Calculated properties

* Sc2PdAg (space group Fm-3m): MACE-MPA-0 (machine-learned potential) V/N 19.3 Å3/atom
* Rb2K3LiO2Te (space group Pmm2): DFT (r2SCAN) V/N 30.4 Å3/atom
* HfCu4Pt (space group F-43m): SevenNet-l3i5 (machine-learned potential) V/N 13.6 Å3/atom
* ZnSiN2 (space group R-3m, #166), +0.8% [0001] uniaxial strain: DFT-PBEsol V/N 8.6 Å3/atom
* AlGa2PSb2 (space group I-4m2, #119): DFT (LDA) V/N 25.1 Å3/atom
* ZnRh2NiC (space group P4/mmm, #123): DFT (LDA) V/N 11.6 Å3/atom
* bismuthinite (Bi2S3), +1.5% biaxial strain parallel to (100): rVV10 V/N 26.4 Å3/atom [measured: unstrained Bi2S3 (Pnma): volume 25.36 Å³/atom (diffraction)]
* BaSrCa2Sb2O (space group I4mm, #107): DFT (r2SCAN) V/N 29.3 Å3/atom